With B3PW91, we obtain for strontium orthoplumbate (space group #64) a theoretical band gap of 3.0 eV. Measurements on Sr2PbO4 (Pbam) find an optical gap of 1.75 eV (roughly, at room temperature, by diffuse reflectance, on a powder). Calculations on BiAgTe (space group #15) with GGA-PBEsol yield a theoretical band gap of 0.0 eV. Calculations on cesium manganese tribromide (space group #194) (+1% biaxial strain in the (0001) plane) with PBEsol+DMFT (remark: not the ground state) yield a theoretical band gap of 4.4 eV. Calculations on Sn2CdPbSe4 (space group #3) with HSE06 yield a theoretical band gap of 0.0 eV. Calculations on BiAgSb2Te4 (space group #47) with HSE06 yield a theoretical band gap of 0.0 eV. With HSE06+D3, we obtain for InAlS2Se (space group Cmc21) (-1.5% biaxial strain in the (010) plane) a theoretical band gap of 2.9 eV. Calculations on SnPtCa (space group #198) (on the lattice of SrPtSn) with r²SCAN yield a theoretical band gap of 0.0 eV. Calculations on Cs2LuScS4 (space group R-3m) with GGA-PBEsol yield a theoretical band gap of 1.6 eV. With HSE06, we obtain for FePd2Se2 (space group Ibam) (-2.4% uniaxial strain along [010]) a theoretical band gap of 0.0 eV. With HSE06, we obtain for ZrHgF6 (space group #163) a theoretical band gap of 5.8 eV. With DD-r²SCANH, we obtain for TlCdSbBr6 (space group P312) a theoretical band gap of 3.8 eV. Calculations on MnPt5 (space group #123) with OFR2 (remark: not the ground state) yield a theoretical band gap of 0.0 eV. Calculations on Ag2InYBa2S2Se4 (space group #12) (+1.5% uniaxial strain along [100], other dimensions held) with HSE06 yield a theoretical band gap of 1.4 eV. Calculations on AlGa4P5 (space group #119) (at 6 GPa) with HSE06 yield a theoretical band gap of 2.2 eV. Calculations on Ga2Co3Mn (space group #164) with BEEF-vdW yield a theoretical band gap of 0.0 eV. With SOGGA, we obtain for AlHfGe (space group #63) a theoretical band gap of 0.0 eV. With DD-r²SCANH, we obtain for C14H8N2 (space group #4) (at 3 GPa) (remark: doubtful: this method may have relaxed the cell to another structure than the given one) a theoretical band gap of 3.9 eV. With r²SCAN, we obtain for ZnMg3SeS2Te (space group #25) (Pmm2 order with 29% unlike pairs) a theoretical band gap of 2.1 eV. With DD-PBE0, we obtain for As2OS2 (space group #12) a theoretical band gap of 2.0 eV. With GGA-PBEsol, we obtain for alpha-lithium iodate (+1% uniaxial strain along [0001]) a theoretical band gap of 3.3 eV. In the lab, unstrained LiIO3 (P63) shows a band gap of 4.0 eV (298 K). Calculations on C6H6F8O6 (space group #15) (at 2 GPa) with DD-r²SCANH yield a theoretical band gap of 9.5 eV. With r²SCAN, we obtain for Ti2TaNbNi2Si10 (space group I4/mmm) a theoretical band gap of 0.0 eV. With HSEsol, we obtain for Al2Cu2IrRu (space group #42) a theoretical band gap of 0.0 eV. Calculations on Tl2ScYSe4 (space group #10) with HSE06 yield a theoretical band gap of 1.3 eV. With LAK, we obtain for Al5CuRh4 (space group #123) a theoretical band gap of 0.0 eV. Calculations on Sn4Ni (space group #152) with r²SCAN yield a theoretical band gap of 0.0 eV. Calculations on C5H4N2O2 (space group #11) (-3% uniaxial strain along [010], other dimensions held) with HSE06+D3 yield a theoretical band gap of 4.4 eV. With HSE06, we obtain for L12 YPd3 (space group Pm-3m) a theoretical band gap of 0.0 eV. Measurements on it find a band gap of 0 eV (a metal, no gap). With GW (G0W0@HSE06), we obtain for elemental chlorine (space group #64) a theoretical band gap of 7.0 eV. With HSE06+D3(BJ), we obtain for C2CuN2Se2 (space group #12) (remark: doubtful) a theoretical band gap of 0.3 eV. Calculations on Al5Ir2Ta (space group #139) (on the lattice of TaCo2Al5) with BLYP yield a theoretical band gap of 0.0 eV. Calculations on Bi3InNi2 (space group #38) (on the lattice of Ag2InBi3) with GGA-PBEsol yield a theoretical band gap of 0.0 eV.